DFT results

Nb2Cs3AsSe11 (Cc) / revTPSS / lattice parameter a: 15.312 angstrom / b: 14.188 angstrom / lattice constant c: 10.317 angstrom / β: 96.61 deg
modified-fluorite ruthenia / r²SCANh / lattice parameter a: 4.853 angstrom; vs measured: a = 4.859 Å (time-of-flight neutron powder diffraction)
B2 AgMg (Pm-3m) / LDA / lattice parameter a: 3.235 angstrom; vs measured: a = 3.287 Å (CsCl type (B2))
orthorhombic α-cuprous thiocyanate / BLYP / lattice parameter a: 6.926 angstrom / b: 11.149 angstrom / lattice constant c: 7.494 angstrom; vs measured: a = 6.662, b = 10.994, c = 7.224 Å (diffraction, on the paper's own axes)
graphite (carbon) (P63/mmc) / vdW-DF2 / lattice parameter a: 2.475 angstrom / lattice constant c: 7.046 angstrom; vs measured: a = 2.461, c = 6.697 Å (graphite)
Y-211 (Y-211) / PBE0 / lattice parameter a: 12.139 angstrom / b: 5.648 angstrom / lattice constant c: 7.155 angstrom; vs measured: a = 12.179, b = 5.659, c = 7.132 Å (293 K, diffraction, on the paper's own axes)
Tl2Cu2SnS4 (Ibam) / LDA / lattice parameter a: 5.119 angstrom / b: 11.168 angstrom / lattice constant c: 13.225 angstrom; vs measured: a = 5.379, b = 11.268, c = 13.413 Å (175 K, diffraction, on the paper's own axes)
Ag7AsS6 (P213) / r²SCAN+rVV10 / lattice parameter a: 10.419 angstrom; vs measured: a = 10.475 Å (diffraction)